{"compound": "Mg2Zn3O5", "space_group": "R3m", "method": "PBEsol+D3", "average volume per atom [Å3/atom]": 12}
{"compound": "SiGe15", "space_group": "P3m1", "system": "ε_biax = +1% in the (0001) plane", "method": "SevenNet-l3i5 (machine-learned potential)", "average volume per atom [Å3/atom]": 24}
{"compound": "ZrGeO4", "space_group": "Pmn21", "system": "ε_biax = +3% in the (100) plane", "expt.": "unstrained ZrGeO4 (I41/a): volume = 10.41 Å³/atom (diffraction)", "method": "PET-OMAD-S (machine-learned potential)", "average volume per atom [Å3/atom]": 11}
{"compound": "PdNi3Si4", "space_group": "Pm", "method": "SevenNet-l3i5 (machine-learned potential)", "average volume per atom [Å3/atom]": 13}
{"compound": "HfVO4", "space_group": "Cmmm", "system": "ε_biax = +3% in the (001) plane", "method": "GGA-PBEsol", "average volume per atom [Å3/atom]": 11}
{"compound": "SiSeI2", "space_group": "C2/m", "method": "rev-vdW-DF2", "average volume per atom [Å3/atom]": 31}
{"compound": "NaCl-type SnTe", "expt.": "volume = 31.11 Å³/atom (diffraction)", "method": "revTPSS", "average volume per atom [Å3/atom]": 32}
{"compound": "Ga5AlAs6", "space_group": "Cm", "system": "ε_biax = +1% in the (001) plane", "method": "r²SCAN", "average volume per atom [Å3/atom]": 23}